- Co1 Mn1 O3 [R-3], (0001)-oriented surface: r²SCAN electron work function 4.49 eV
- As4 Ge1 Rb2 Zn3 [C222]: r²SCAN G-modulus 15 GPa, Young modulus 38 GPa
- Hf1 Pb3 Pd12 [P4/mmm], (001)-oriented surface: r²SCAN hydrogen adsorption energy calculated with the r²SCAN functional -0.50 eV, sulfur adsorption energy calculated with the r²SCAN functional -1.98 eV, r2SCAN-calculated ΔΔE_ads(H − S) 1.48 eV
- GdInO3 [P63cm], interstitial Ni: r²SCAN interstitial nickel binding energy -3.32 eV, change in cell volume induced by one extra nickel atom 10.5 Å^3, net cell magnetic moment change ΔM for one added Ni atom 0.00 μ_B
- stannite Cu2BeSnS4, (001)-oriented surface: r2SCAN+rVV10 semi-local DFT electron affinity (EA) 4.37 eV, semilocal ionisation potential IP = E_vac − EV 4.71 eV
- Ga1 N1 O2 Zn2 [Cmc21]: NEVPT2 position of the ⁴A_2(⁴F) → ⁴T_1(⁴F) band of Co²⁺ 0.871 eV, Co²⁺ ⁴T_1(P) band position 2.42 eV
- Ga1 Ge1 O3 [R-3]: r²SCAN B0 174 GPa
- AcH3 [Fm-3m]: r²SCAN (remark: or more) smallest energy separation to the next band among states near the valence band maximum 3.00 eV, energy separation to the next band at the valence band maximum 3.00 eV
- Al1 Se6 Y3 [Cmc21]: r2SCAN+rVV10 net magnetic moment μ 0.00 μB per atom
- Ta6Fe7 mu phase: r²SCAN B0 192 GPa
- K1 Te6 Zr2 [Immm]: r2SCAN+rVV10 atomic volume 31.2 Å^3/atom
- Sr4 Te3 [R-3m], (01-18)-oriented surface: vdW-DF3-opt2 electron work function 2.83 eV
- Bi5 Pt3 Sn1 [P2/m]: r²SCAN G-modulus 34 GPa, Young modulus 90 GPa
- Ca4MgAl2Si3O14 [P1]: HSE06 calculated band-gap energy 6.03 eV
- Sc4TaN5 [I4/m], neutral N vacancy, N-rich: r²SCAN defect formation energy 4.21 eV
- Ga1 Pt7 [Fm-3m], pair: Ga Pt: a learned potential, in random cells that it relaxed and DFT didn't MLIP ordering energy (MLIP-relaxed cells, no DFT relaxation) 28 meV atom⁻¹
- Al1 N1 Pr3 [Pm-3m]: r²SCAN density 6.00 g/cc, signed distance to the hull of all other phases (positive above) -55 meV atom⁻¹, density of states at the Fermi level 0.36 per eV per atom
- Hg1 N2 Si1 [Pna21]: HSE06 calculated band-gap energy 1.69 eV
- AgGaTeSe [Cc]: r2SCAN+rVV10 shallow-donor binding energy in the hydrogenic effective-mass approximation 9.2 meV, donor Bohr radius 68.2 Å, static dielectric constant for point-charge screening 11.4
- Bi1 S3 Sb1 [Pnma]: r2SCAN+D4 elongation of the equilibrium crystal shape 1.06, flatness of the equilibrium crystal shape 1.66, percentage of total facet area from the dominant form in the equilibrium morphology 34 %, Wulff-averaged surface energy 0.32 J m-2, formation energy of a 5 nm nanoparticle -0.311 eV per atom, sphericity of the Wulff shape 0.86
- Mg2TaN3 [C2/m]: r²SCAN atomic volume 10.4 Å^3/atom
- F48 K8 Li8 Pb7 V1 [P312]: PBE0 (remark: the magnetic order is undecided) largest atomic magnetic moment 0.78 μ_B, magnetic polarization J 0.01 T
- Ge2SeS [Pmc21]: HSE06 calculated band-gap energy 1.54 eV; vs observed: Ge2SeS (alloy, Pnma): band gap = 1.38 eV (polarised absorption and photoreflectance)
- O6 Sc3 Y1 [P21/m]: HSE06 with spin-orbit coupling where it matters, over all directions effective mass of electrons 0.94 mₑ